Q: What does PBEsol give for scheelite-type strontium molybdate (I41/a) (+3% biaxial strain in the (100) plane)?
A: The E_strain is 7.958 meV per atom and the average in-plane stress (σxx + σyy)/2 (tensile > 0) is 2.876 GPa.

Q: What does LDA give for Al4N3P (Cm) (remark: without LO-TO splitting)?
A: The highest phonon wavenumber at q = 0 (without LO–TO splitting) is 658 cm-1.

Experiment gives unstrained SiO2 (P42/mnm) a highest zone-centre phonon of 966.2 cm⁻¹ (Raman).
Task: estimate the r2SCAN result for SiO2 (C2221) (+4.5% uniaxial strain along [001]) (remark: doubtful: the cell's symmetry or starting geometry may have kept it from a lower structure; without LO-TO splitting).
Answer: highest phonon wavenumber at q = 0 (without LO–TO splitting) 1266 cm-1

Q: What does r2SCAN give for KORb (P4/nmm)?
A: The computed energy band gap is 2.1 eV.

Q: What does HSE06 give for Mg2YPd3 (P4/mmm)?
A: The C33 is 107.1 GPa, the C44 is 37.99 GPa, the Poisson's ratio from the Hill-averaged bulk and shear moduli is 0.374, the isotropic aggregate VP is 4.191 km s⁻¹, the transverse wave speed cT in a polycrystalline solid is 1.877 km s⁻¹ and the Debye temperature derived from elastic moduli is 241.2 K.

Q: What does MACE-MPA-0 (machine-learned potential) give for AgNi3Ru2 (P4/mmm)?
A: The volume is 13 A^3/atom.

Q: What does PBEsol give for As2In4NP (I-4)?
A: The volume is 24 A^3/atom.

Task: estimate the HSE06 result for LiMgSr2 (P4mm).
Answer: heat of formation 0.0 eV atom⁻¹

Task: estimate the PBEsol result for F6InNaSn (P312).
Answer: volume 18 A^3/atom

Task: estimate the PBEsol result for AsBaN4P (Cc).
Answer: frequency of the lowest Γ-point optical mode (negative values denote imaginary frequencies) 85.68 cm-1, mean high-frequency relative permittivity 5.174 and orientationally averaged refractive index in the long-wavelength limit 2.275

Task: estimate the HSE06 result for Al5PBi2Sb2 (R3m).
Answer: computed smallest direct gap 0.416 eV

Task: estimate the PBEsol result for C3Ge3Si2 (Pmm2).
Answer: volume 14 A^3/atom